CaSnSe₂ (P4/mmm, tetragonal) was studied in DFT (LDA), where its mean atomic volume equals 25.3 Å³/atom.
Experiment gives YNaO2 (C2/c) a volume of 13.62 Å³/atom (diffraction). YNaO₂ (C2/m, monoclinic) was studied in MACE-MPA-0 (machine-learned potential), where its mean atomic volume equals 14.3 Å³/atom.
Ta6NiPt3 (Amm2) (+1.5% biaxial strain in the (100) plane) was studied in optB86b-vdW, where its mean atomic volume equals 16.8 Å³/atom.
HgCdSn2Sb4 (I-4) was studied in PET-OMat-S (machine-learned potential), where its mean atomic volume equals 36.4 Å³/atom.
When TiSi2 (Fddd) is measured, the volume is 14.14 Å³/atom (diffraction). C49 TiSi2 (Cmcm) was studied in DFT-PBEsol, where its mean atomic volume equals 13.9 Å³/atom.
Within MACE-MPA-0 (machine-learned potential), K₂Li₄BiSb (Pmm2, orthorhombic) (-0.75% strain applied along the [001] axis) is found to have a mean atomic volume of 28.6 Å³/atom.
K₂N₂F (C2/m, monoclinic) was studied in PET-MAD-S 1.6 (machine-learned potential), where its mean atomic volume equals 18.2 Å³/atom.
AuLiCuPSe₄ (I4̄, tetragonal) (+1.5% strain applied along the [001] axis) was studied in SCAN0, where its mean atomic volume equals 21.8 Å³/atom.
Within GFN1-xTB (tight binding), Al₈NP₇ (P4̄m2, tetragonal) (under 3 GPa pressure) is found to have a mean atomic volume of 19.5 Å³/atom.
Experimentally, BAsO4 (I-4) has a volume of 11.26 Å³/atom (diffraction). cristobalite-type BAsO₄ (I4̄, tetragonal) was studied in DFT-HSE06, where its mean atomic volume equals 11.7 Å³/atom.
Within DFT-PBEsol, GaAl₅N₅P (P3m1, trigonal) is found to have a mean atomic volume of 11.8 Å³/atom.
Within DFT-HSE06, MgZnSi2Sb3P (P1) is found to have a mean atomic volume of 26.3 Å³/atom.
BaCdCu (P6̄m2, hexagonal) was studied in BLYP, where its mean atomic volume equals 30.3 Å³/atom.
Within DFT-HSE06, NbMoCN (R3m, rhombohedral) (under 5 GPa pressure) is found to have a mean atomic volume of 10.4 Å³/atom.
Within DFT-r2SCAN, Pt₇Sb (Fm3̄m, cubic) is found to have a mean atomic volume of 15.9 Å³/atom.
KHClI (Pm, monoclinic) (under 2 GPa pressure) was studied in SCAN+rVV10, where its mean atomic volume equals 26.6 Å³/atom.
In the lab, Au (Fm-3m) shows a volume of 16.96 Å³/atom (diffraction). Au (Fm3̄m, cubic) was studied in DFT (LDA), where its mean atomic volume equals 16.9 Å³/atom.
Al₂Ga₂P₂NSb (Pmm2, orthorhombic) was studied in DFT-r2SCAN, where its mean atomic volume equals 19.1 Å³/atom.
Within HISS, CePdBi (P6₃/mmc, hexagonal) is found to have a mean atomic volume of 25.9 Å³/atom.
In experiments on unstrained SiO2 (P42/mnm), the volume is 7.77 Å³/atom (diffraction). Within DFT-r2SCAN, stishovite (SiO₂) (-3% strain applied along the [100] axis) is found to have a mean atomic volume of 7.7 Å³/atom.
Measurements on unstrained WAlO4 (C2/m) find a volume of 9.78 Å³/atom (diffraction). WAlO₄ (Cmmm, orthorhombic) (biaxial ε∥ = +2.4%, (010) plane) was studied in DFT-PBEsol, where its mean atomic volume equals 10.3 Å³/atom.
LaRu₂Si₂N (I4/mmm, tetragonal) was studied in optB88-vdW, where its mean atomic volume equals 16.3 Å³/atom.
Within DFT-PBEsol, Hf2Nb2Zn (I4/mmm) is found to have a mean atomic volume of 18.3 Å³/atom.
Within DFT-PBEsol, InGaAsSb (R3m) is found to have a mean atomic volume of 28.5 Å³/atom.
Experimentally, unstrained LiNbO3 (R3c) has a volume of 10.55 Å³/atom (diffraction). Within BLYP, ferroelectric LiNbO3 (R3c) (-2% biaxial strain in the (0001) plane) is found to have a mean atomic volume of 11.0 Å³/atom.
RbN₃ (R3̄m, rhombohedral) was studied in DFT-PBEsol, where its mean atomic volume equals 23.1 Å³/atom.
cubic K₂LiAlH₆ was studied in r2SCAN+D3(BJ)-ATM, where its mean atomic volume equals 11.5 Å³/atom.
Measurements on CoFe (Pm-3m) find a volume of 11.66 Å³/atom (diffraction). B2 CoFe (Pm3̄m, cubic) was studied in r2SCAN+rVV10, where its mean atomic volume equals 11.3 Å³/atom.
Sc₃Ir₂Zn (P4/mmm, tetragonal) was studied in HISS, where its mean atomic volume equals 17.1 Å³/atom.
Within DFT-HSE06, B₅N₂PAs₂ (R3m, rhombohedral) is found to have a mean atomic volume of 10.0 Å³/atom.
Within r2SCAN+D3(BJ), BeMgCd₂Te₄ (P4̄2m, tetragonal) is found to have a mean atomic volume of 30.8 Å³/atom.
Within DFT-r2SCAN, Mo2Si3C5 (R3m) (-0.5% uniaxial strain along [0001]) is found to have a mean atomic volume of 11.3 Å³/atom.